WC predicts that Cs5 Cu1 O2 Te1 (P4/mmm) has a theoretical Eg of 0.78 eV.

Measurements on unstrained K2TeBr6 (P21/c) find an optical gap of 2.17 eV (optical). evGW@r2SCAN predicts that cubic K2TeBr6 (Fm-3m) (-3% uniaxial strain along [001]) has a theoretical Eg of 3.66 eV.

WC gives wolframite InTaO4 (P2/c) (+2% biaxial strain in the (010) plane, other dimensions held) a theoretical Eg of 3.34 eV.

MS2 predicts that Au4 Cu1 Ga2 Zn1 (P4/mmm) has a theoretical Eg of 0.00 eV.

HSE06 predicts that Mo4 Ta1 W5 (P4/mmm) has a theoretical Eg of 0.00 eV.

PBEsol gives V4NO (I41md) a theoretical Eg of 0.00 eV.

PBEsol predicts that Hf1 P4 Zr3 (P-6m2) (P-6m2 order with 15% unlike pairs) has a theoretical Eg of 0.00 eV.

DSH gives C6H14Se5 (C2) (at 3 GPa) a theoretical Eg of 4.90 eV.